DFT results

When HgZn3Se2Te2 [P3m1] is calculated with Stillinger-Weber (force field) (remark: without LO-TO splitting), the ω_max(Γ) is 316 cm⁻¹. When Ge9Si [I-4m2] (+0.75% shear strain between [100] and [001]) is calculated with DFT (PBEsol) (remark: without LO-TO splitting), the ω_max(Γ) is 388 cm⁻¹. When Al6AsP5 [P3m1] is calculated with DFT (PBEsol) (remark: without LO-TO splitting), the ω_max(Γ) is 471 cm⁻¹. We ran PET-MAD-S 1.6 (machine-learned potential) on AlCuRu [F-43m] (-3% equibiaxial strain in (111)) (remark: without LO-TO splitting) and found that its ω_max(Γ) is 297 cm⁻¹. When Ba2O9SrTi3 [P-3m1] is calculated with MACE-MPA-0+D3(BJ) (machine-learned potential) (remark: without LO-TO splitting), the ω_max(Γ) is 766 cm⁻¹. When NiSi2 [Fm-3m] is calculated with DFT (PBEsol) (remark: without LO-TO splitting), the ω_max(Γ) is 330 cm⁻¹. We ran GFN1-xTB (tight binding) on As5Ga6Sb [P3m1] (remark: without LO-TO splitting) and found that its ω_max(Γ) is 246 cm⁻¹. We ran DFT (PBEsol) on SiGe [Cm] (at 1.5 GPa) (remark: without LO-TO splitting) and found that its ω_max(Γ) is 486 cm⁻¹. When Si0.5Ge0.5 (diamond-type random alloy, Fd-3m) is measured, the highest zone-centre phonon is 490 cm⁻¹ (film, 300 K, Raman scattering). When Pb2ZnSTe2 [P3m1] is calculated with MACE-MPA-0+D3(BJ) (machine-learned potential) (remark: without LO-TO splitting), the ω_max(Γ) is 201 cm⁻¹. We ran MACE-MPA-0+D3(BJ) (machine-learned potential) on Hf2KLaO6 [Pmm2] (remark: without LO-TO splitting) and found that its ω_max(Γ) is 782 cm⁻¹. We ran DFT (PBEsol) on ordered Ge0.5Si0.5O2 [Cmmm] ([100] axis strained by +1.6%, remaining dimensions unchanged) (remark: without LO-TO splitting) and found that its ω_max(Γ) is 855 cm⁻¹. When TlInS2-II [R-3m] (+2.25% shear strain between [0001] and [11-20]) is calculated with DFT (LDA) (remark: without LO-TO splitting), the ω_max(Γ) is 276 cm⁻¹. When a sheet of VS2 (+3% uniaxial strain in its plane, at right angles to a shortest lattice vector, other dimensions held) is calculated with DFT (PBEsol) (remark: without LO-TO splitting), the ω_max(Γ) is 440 cm⁻¹. We ran MACE-MPA-0 (machine-learned potential) on Ag5CuSn2 [Pmm2] (remark: without LO-TO splitting) and found that its ω_max(Γ) is 142 cm⁻¹. We ran PET-MAD-S 1.6 (machine-learned potential) on AgAlMo2O8 [P2/c] (remark: without LO-TO splitting) and found that its ω_max(Γ) is 907 cm⁻¹. We ran MACE-MPA-0 (machine-learned potential) on Zn2SeTe [P3m1] (remark: without LO-TO splitting) and found that its ω_max(Γ) is 190 cm⁻¹. We ran DFT (PBE) on Br6Cs2Sn [Fm-3m] (remark: without LO-TO splitting) and found that its ω_max(Γ) is 196 cm⁻¹. Measurements on it find a highest zone-centre phonon of 222 cm⁻¹ (298 K, nu3 (t1u) mode). We ran MACE-MPA-0 (machine-learned potential) on GaInSr [Pnma] (remark: without LO-TO splitting) and found that its ω_max(Γ) is 159 cm⁻¹. When a nanosheet of NbS4W (strained -1.5% along both in-plane axes) is calculated with GFN1-xTB (tight binding) (remark: without LO-TO splitting), the ω_max(Γ) is 426 cm⁻¹. When CuPt3 [Pmmm] (at a pressure of 10 GPa) is calculated with PET-MAD-S 1.6 (machine-learned potential) (remark: without LO-TO splitting), the ω_max(Γ) is 224 cm⁻¹. When NTi [Fm-3m] (same cell size and shape as ZrN) is calculated with optB86b-vdW (remark: without LO-TO splitting), the ω_max(Γ) is 263 cm⁻¹. When HgMgTe3Zn [P3m1] is calculated with MACE-MPA-0 (machine-learned potential) (remark: without LO-TO splitting), the ω_max(Γ) is 246 cm⁻¹. We ran PET-OMat-S (machine-learned potential) on AgTi2 [I4/mmm] (at a pressure of 1.5 GPa) (remark: without LO-TO splitting) and found that its ω_max(Γ) is 286 cm⁻¹. We ran MACE-MPA-0 (machine-learned potential) on SbScSe3 [Immm] (remark: doubtful: it relaxed to a cell whose proportions differ from the given one's by over 8%; without LO-TO splitting) and found that its ω_max(Γ) is 206 cm⁻¹.